DFT results

Nb2CAs MAX phase [P6_3/mmc], neutral arsenic self-interstitial, 32-atom supercell, referenced to the pure elements
functional: LAK
remark: doubtful: it includes the strain energy of another functional's geometry
formation energy: 7.45 eV

ordered CsBr0.5I0.5 [P4/mmm], (1 1 0) surface, 12.4 Å thick film
functional: DFT (r2SCAN)
ionisation energy: 5.33 eV

K2CaC2O6 [C2/m]
functional: DFT (r2SCAN)
theoretical widest DOS gap near the Fermi level EF: 5.114 eV
theoretical energy separation between the highest filled and lowest empty states: 5.114 eV

chalcopyrite copper gallium diselenide
functional: r2SCAN+D3(BJ)
remark: doubtful: it includes the strain energy of another functional's geometry
ΔEf: -0.56 eV/atom
expt.: formation enthalpy -316.6 kJ/mol

HgZn2SeTe2 [Imm2], (1 0 0) surface, 4.3 Å thick film
functional: DFT (PBE)
ionisation energy: 5.22 eV

ilmenite-type MnNiO3, (0001) surface, 13.7 Å thick film
functional: DFT (PBE)
remark: not the ground state; doubtful
magnetization M: 0.73 μB/atom

SnGe2Si3N8 [Pm], neutral Sn-on-Si antisite (site 3 of 3), 28-atom cell, from the pure elements
functional: MACE-MPA-0 (machine-learned potential)
formation energy: 2.88 eV

cubic strontium fluoride [Fm-3m], neutral interstitial hydrogen, F-rich environment, 24 atoms per supercell
functional: DFT (PBEsol)
formation energy: 2.36 eV

MoPt2-type VPt2
functional: DFT (PBE)
remark: doubtful: it includes the strain energy of another functional's geometry
ΔEf: -0.54 eV/atom
expt.: formation enthalpy -111.6 kJ/mol (direct synthesis calorimetry at 1473 K)

ZrSi2-type hafnium digermanide
functional: DFT (r2SCAN)
ΔEf: -0.48 eV/atom

HfTiN [Pmn2_1], (1 1 0) surface, 8.0 Å thick film
functional: DFT (PBEsol)
mean distance to the closest neighbouring atom: 2.072 Å
slab thickness between the outermost nuclei: 6.575 Å
minimum nearest-neighbour distance: 1.998 Å

AlInO3 [R3c]
functional: DFT (PBE)
bulk modulus K: 168 GPa

zincblende indium bismuthide, (1 1 0) surface, 19.4 Å thick film
functional: DFT (PBE)
surface energy σ: 0.26 J m⁻²

Zn2Cd2S3Se [Cm]
functional: Stillinger-Weber (force field)
average volume per atom: 22.9 A^3/atom

ordered Mg0.5Cd0.5S [P4/mmm]
functional: DFT (PBE)
remark: doubtful: the gap is so narrow that the bands may be inverted
electron band mass: 0.21 m_0

TiTaAl6 [Cmmm]
functional: DFT (r2SCAN)
cell length a: 5.409 Å
cell length b: 8.551 Å
unit cell dimension c: 5.409 Å